Computed values

ZrTi₂Nb₂N₅ (space group R3m); DFT (PBEsol) (remark: doubtful: the k-mesh, or the interpolation on it, may be too coarse); density of states within about 0.2 eV of the Fermi energy 0.431 states/eV per atom
Si₃GeSn₂ (space group Imm2), ε_[010] = +1%, uniaxial; GFN1-xTB (tight binding); strain energy E_s 0.597 meV/atom; axial stress under uniaxial loading (tensile positive) 0.736 GPa
Sn₅MgS₆ (space group P4mm); r2SCAN+rVV10; average volume per atom 25.0 Å^3/atom
TlAlF₄ (space group I4/mcm); DFT (PBE); average volume per atom 14.7 Å^3/atom; vs lab value: volume = 14.11 Å³/atom (diffraction)
θ-Al₂O₃ (space group C2/m), ε_biax = -4.5% in the (001) plane; HSE06@PBE; calculated band gap 6.92 eV; vs lab value: unstrained Al2O3 (θ, C2/m): band gap = 7.4 eV
SnPtSe₄, 2D sheet; r2SCAN meta-GGA; ionization potential (IP) 5.79 eV
CuZrN₂ (space group R3̄m); DFT (PBE); magnetic moment 0.17 μB/atom
ordered Ga₀.₅Al₀.₅P (space group P3m1), ε_[112̄0] = -3%, uniaxial; r2SCAN meta-GGA; lowest ω_opt(Γ) (< 0 if imaginary) 94.78 cm-1; one-third of the trace of the high-frequency dielectric tensor 8.312; directionally averaged long-wavelength refractive index 2.883
Sc₂TiSiO₇ (space group Cm), ε_biax = -3.6% in the (001) plane; DFT (PBE); longest O bond length in the first coordination shell 2.079 Å; ε_zz (z normal to the (001) plane) 3.831 %
Co₃PdSi₄ (space group R3), at 4 gigapascals; PET-MAD-S 1.6 (machine-learned potential); average volume per atom 11.2 Å^3/atom
Sc₂In₃AlN₆ (space group Amm2), ε = +3% along [010], all other strain components zero; DFT (PBEsol); electron band mass 0.17 m0
rock salt NbN; SCAN; average volume per atom 10.7 Å^3/atom; vs lab value: volume = 10.50 Å³/atom (diffraction)